Calculated properties

Calculations on SmPtSi3 (Fmm2) with CHGNet 0.3.0 (machine-learned potential) yield a volume of 17.8 Å³/atom.
Calculations on orthorhombic CaZn3Se4 (Amm2) with PBE yield a volume of 27.7 Å³/atom.
Calculations on VFe (Pm-3m) with AM05 yield a volume of 11.5 Å³/atom. In the lab, VFe (Pm-3m) shows a volume of 12.32 Å³/atom (diffraction).
Calculations on trigonal AlBN2 (P3m1) with MACE-MPA-0 (machine-learned potential) yield a volume of 8.3 Å³/atom.
With PBE, we obtain for hexagonal AgIn (P-6m2) a volume of 21.4 Å³/atom.
With PBEsol, we obtain for InGaAsN (Pmc21) a volume of 18.5 Å³/atom.
With PBEsol, we obtain for rhombohedral Zn5CdS2Se4 (R3) a volume of 22.2 Å³/atom.
With PET-MAD-S 1.6+D3(BJ) (machine-learned potential), we obtain for tetragonal Cd2SiGeAs4 (I-4) a volume of 24.2 Å³/atom.